Benchmark for KAsO2 (Pbcm)

Volume: calculated: MACE-MPA-0 (machine-learned potential) 19.54 Å³/atom; DFT-PBE 19.65 Å³/atom; DFT-PBEsol 17.91 Å³/atom; r²SCAN+rVV10 17.34 Å³/atom; DFT-r2SCAN 18.01 Å³/atom; PW91 19.44 Å³/atom | measured: 18.03 Å³/atom (diffraction)